Calculated properties

LaScO3 with the perovskite structure, (110) film at +2% biaxial strain, space group Pnma, pseudocubic axes a ≤ b | DFT-PBEsol (remark: not checked against measurements) | lattice constant a 4.024 Å | lattice constant b 4.024 Å | lattice constant c 4.108 Å | volume per formula unit 66.45 Å³ | mean bond angle at the anions that join octahedra 147.7 degrees | largest deviation of a cell angle from 90° 2.4 degrees
Ca6Ag16N in Im-3m, cubic | DFT-r2SCAN | lattice constant a 9.783 Å [lab value: a = 9.784 Å (diffraction)]
Lu-doped zinc-blende Al0.75Sc0.25N (2.08% of cations replaced), stress-free, one quasi-random Al35Sc12LuN48 cell | DFT-r2SCAN (remark: not checked against measurements) | lattice constant a 4.512 Å
ZrO2 (Pca2₁), (101) film at -3% biaxial strain | r2SCAN+rVV10 (remark: not checked against measurements) | lattice constant a 5.271 Å | lattice constant b 4.909 Å | lattice constant c 5.075 Å
zinc blende AlN with Ca on 4.17% of the cation sites and Ti on 4.17% of the cation sites, stress-free, one quasi-random Al44Ca2Ti2N48 cell | DFT-PBEsol (remark: not checked against measurements) | lattice constant a 4.419 Å
rutile TiO2 supercell (8 formula units) containing 1 oxygen vacancy and 2 La substituting for Ti, lowest arrangement found, (001) film at -2% biaxial strain, space group P1, the ideal rutile cell's axes a ≤ b | DFT (LDA) (remark: not checked against measurements; the rutile cell is partly reconstructed) | lattice constant a 4.875 Å | lattice constant b 4.941 Å | lattice constant c 3.127 Å | volume per formula unit 36.60 Å³ | largest deviation of a cell angle from 90° 12.3 degrees
Sc-doped wurtzite GaN with Sc on 50% of cation sites, (0001) film at -1% biaxial strain, one quasi-random Ga24Sc24N48 cell | DFT (LDA) (remark: not checked against measurements) | lattice constant a 3.325 Å | lattice constant c 5.100 Å
a (111) superlattice of rock-salt MgO and BeO, 4 and 2 cation planes in turn, stress-free, space group P1, pseudocubic axes a ≤ b ≤ c | r2SCAN+rVV10 (remark: not checked against measurements; the rock-salt cell is partly reconstructed; functionals give different space groups) | lattice constant a 3.898 Å | lattice constant b 4.199 Å | lattice constant c 4.259 Å | volume per formula unit 17.39 Å³ | largest deviation of a cell angle from 90° 3.5 degrees
wurtzite Al0.75Sc0.25N with P on 8.33% of the anion sites, stress-free, one quasi-random Al36Sc12P4N44 cell | DFT (LDA) (remark: not checked against measurements) | lattice constant a 3.271 Å | lattice constant c 4.979 Å
Ti-substituted wurtzite ZnO (cation-site fraction 4.17%) with compensating cation vacancies (cation-site fraction 4.17%), stress-free, one quasi-random Zn44Ti2O48 cell | DFT-r2SCAN (remark: not checked against measurements) | lattice constant a 3.243 Å | lattice constant c 5.204 Å
layered hexagonal AlN doped with 33.3 cat% Gd, held flat, clamped to the wurtzite phase's (0001) plane at +3% biaxial strain, one quasi-random Al32Gd16N48 cell | DFT (LDA) (remark: not checked against measurements) | lattice constant a 3.427 Å | lattice constant c 4.705 Å
layered hexagonal Al0.75Sc0.25N doped with 12.5 cat% In, held flat, stress-free, one quasi-random Al30Sc12In6N48 cell | DFT (LDA) (remark: not checked against measurements) | lattice constant a 3.427 Å | lattice constant c 4.305 Å
Mg-doped wurtzite Al0.67Sc0.33N with 18.8% cation substitution and compensating N vacancies on 6.25% of N sites, stress-free, one quasi-random Al23Sc16Mg9N45 cell | DFT-HSE06 (remark: not checked against measurements) | lattice constant a 3.361 Å | lattice constant c 4.976 Å
(Sr, Si)-codoped w-AlN with Sr on 12.5% and Si on 12.5% of cation sites, stress-free, one quasi-random Al36Sr6Si6N48 cell | DFT-r2SCAN (remark: not checked against measurements) | lattice constant a 3.192 Å | lattice constant c 5.118 Å
layer-doped Pca21 HfO2 (Al cation fraction 6.25%, adjacent cation planes parallel to the ab plane filled in succession, charge compensated by vacancies on 1.56% of the O sublattice), stress-free, Hf30Al2O63 cell | r2SCAN+rVV10 (remark: not checked against measurements) | lattice constant a 5.221 Å | lattice constant b 5.005 Å | lattice constant c 5.034 Å
sphalerite-type GaN with Zn and Zr occupying 25% and 25% of the cation sublattice, respectively, stress-free, one quasi-random Ga24Zn12Zr12N48 cell | DFT-PBEsol (remark: not checked against measurements) | lattice constant a 4.633 Å
wurtzite ZnO with Mg on 33.3% of the cation sites, (0001) film at +3% biaxial strain, one quasi-random Zn32Mg16O48 cell | DFT-r2SCAN (remark: not checked against measurements) | lattice constant a 3.344 Å | lattice constant c 4.980 Å
GaSb-I | DFT-PBEsol | lattice constant a 6.127 Å [lab value: a = 6.095 Å (zincblende)]
polar orthorhombic (Pca21) ZrO2 with Y on 6.25% of the cation sites and Ta on 6.25% of the cation sites, (001) film at -2% biaxial strain, one quasi-random Zr28Y2Ta2O64 cell | DFT-PBEsol (remark: not checked against measurements) | lattice constant a 5.155 Å | lattice constant b 4.957 Å | lattice constant c 5.151 Å
orthorhombic Pca2_1 HfO2 with Y and Si on 6.25% and 3.12% of the cation sites and compensating V_O on 1.56% of the O sites, stress-free, one quasi-random Hf29Y2SiO63 cell | DFT-PBEsol (remark: not checked against measurements) | lattice constant a 5.235 Å | lattice constant b 5.035 Å | lattice constant c 5.065 Å
La-doped wurtzite Al0.75Sc0.25N with La on 12.5% of cation sites, stress-free, one quasi-random Al30Sc12La6N48 cell | DFT (LDA) (remark: not checked against measurements) | lattice constant a 3.311 Å | lattice constant c 5.062 Å
zinc blende Zn0.67Mg0.33O doped with Y on 4.17% of cation sites, charge-compensated by cation vacancies on 2.08% of cation sites, stress-free, one quasi-random Zn29Mg16Y2O48 cell | r2SCAN+rVV10 (remark: not checked against measurements) | lattice constant a 4.560 Å
polar orthorhombic (Pca21) HfO2 with La on 6.25% of the cation sites and Mo on 3.12% of the cation sites, stress-free, one quasi-random Hf29La2MoO64 cell | DFT (LDA) (remark: not checked against measurements) | lattice constant a 5.209 Å | lattice constant b 5.020 Å | lattice constant c 5.035 Å
InAs in F-43m, cubic | RPBE | lattice constant a 6.255 Å [lab value: a = 6.06 Å (cubic)]
Hf-doped BaTiO3 perovskite (2 Hf replacing Ti per 8 f.u.), one quasi-random cell, stress-free, space group Cm, pseudocubic axes a ≤ b ≤ c | DFT (LDA) (remark: not checked against measurements) | lattice constant a 3.980 Å | lattice constant b 3.980 Å | lattice constant c 4.048 Å | volume per formula unit 64.14 Å³ | mean bond angle at the anions that join octahedra 173.8 degrees | largest deviation of a cell angle from 90° 0.1 degrees
CaTiO3 with the perovskite structure, (001) film at -2% biaxial strain, space group Pm, pseudocubic axes a ≤ b | DFT (LDA) (remark: not checked against measurements) | lattice constant a 3.692 Å | lattice constant b 3.692 Å | lattice constant c 3.835 Å | volume per formula unit 52.26 Å³ | mean bond angle at the anions that join octahedra 152.1 degrees | largest deviation of a cell angle from 90° 1.1 degrees
layered hexagonal Ga0.75Sc0.25N doped with 16.7 cat% In, held flat, stress-free, one quasi-random Ga28Sc12In8N48 cell | DFT-r2SCAN (remark: not checked against measurements) | lattice constant a 3.485 Å | lattice constant c 4.663 Å
sphalerite-type AlN with Ca and Ti occupying 8.33% and 8.33% of the cation sublattice, respectively, stress-free, one quasi-random Al40Ca4Ti4N48 cell | DFT-PBEsol (remark: not checked against measurements) | lattice constant a 4.459 Å
random zinc-blende InP0.5As0.5 alloy | DFT-r2SCAN | lattice constant a 6.007 Å | mean As-In bond length 2.634 Å | mean In-P bond length 2.569 Å
wurtzite GaN with Zn on 8.33% of the cation sites and Nb on 4.17% of the cation sites, stress-free, one quasi-random Ga42Zn4Nb2N48 cell | r2SCAN+rVV10 (remark: not checked against measurements) | lattice constant a 3.195 Å | lattice constant c 5.191 Å
layered hexagonal Al0.67Sc0.33N doped with 8.33 cat% Y, held flat, clamped to the wurtzite phase's (0001) plane at 0% biaxial strain, one quasi-random Al28Sc16Y4N48 cell | DFT-r2SCAN (remark: not checked against measurements) | lattice constant a 3.329 Å | lattice constant c 4.591 Å
polar o-ZrO2 with 3.12% of the cations replaced by Mg and 1.56% of the O sites left vacant as compensation, (111) film at +1% biaxial strain, one quasi-random Zr31MgO63 cell | DFT-r2SCAN (remark: not checked against measurements) | lattice constant a 5.305 Å | lattice constant b 5.093 Å | lattice constant c 5.120 Å